DFT results

With HSE, we obtain for SnCu2Se2Te [Imm2, orthorhombic] (remark: doubtful: it includes the strain energy of another functional's geometry) an energy of formation of -0.34 eV/atom.

With r²SCAN, we obtain for NiRh5 [Cmmm, orthorhombic] a bulk modulus of 270 GPa.

With PET-OMat-S (machine-learned potential), we obtain for IrLiSe2 [P-3m1, trigonal] (at a pressure of 4 GPa) a volume of 17.2 Å³/atom.

Calculations on FeP4 [C2221, orthorhombic] with r²SCAN yield a volume of 14.1 Å³/atom. Measurements on FeP4 (C2221) find a volume of 14.13 Å³/atom (diffraction).

Calculations on Bi2Ru [Fm-3m, cubic] with HSE yield a calculated band gap of 0.00 eV.

Calculations on LaSH [P-6m2, hexagonal] with HSEsol yield a volume of 17.7 Å³/atom.

Calculations on Ag2Pt3Fe4 [C2/m, monoclinic] with GGA-PBEsol yield a volume of 13.9 Å³/atom.

With GGA-PBEsol, we obtain for Ge2Sn3C3 [Pm, monoclinic] (uniaxial [100] strain of +0.75%) a density of states within about 0.2 eV of the Fermi level of 0.084 states/eV per atom, an energy relative to the unstrained cell of 0.340 meV/atom and a uniaxial stress, positive in tension of 0.846 GPa.

Calculations on Cu6MnMo [P-6m2, hexagonal] with MACE-MPA-0 (machine-learned potential) (remark: not the ground state) yield a bulk modulus of 142 GPa.

Calculations on C8H12N4 [P-1, triclinic] (uniaxial [001] strain of +2.4%) with r2SCAN+D3(BJ) yield a calculated smallest direct gap of 3.485 eV.

Calculations on Ta2Ru5Co [P4/mmm] (+3% biaxial strain in the (100) plane) with GGA-PBEsol yield a density of states within about 0.2 eV of the Fermi level of 1.169 states/eV per atom, an energy relative to the unstrained cell of 26.75 meV/atom and a mean in-plane stress, positive in tension of 9.692 GPa.

With LDA, we obtain for C2H6Zn [P21/c, monoclinic] a calculated smallest direct gap of 4.271 eV.

Calculations on CsInS2 [R-3m] (on the lattice of CsScS2) with GGA-PBEsol yield a mean electron mass of 0.35 m_e.

With GGA-PBEsol, we obtain for CoTa [Pm-3m, cubic] (remark: not the ground state) a bulk modulus of 169 GPa.

With GGA-PBEsol, we obtain for PbIr2 [Pnma, orthorhombic] a volume of 16.9 Å³/atom.

With HSE06+BSE, we obtain for SnZrO3 [Amm2] a median energy of the optical transitions of 5.860 eV.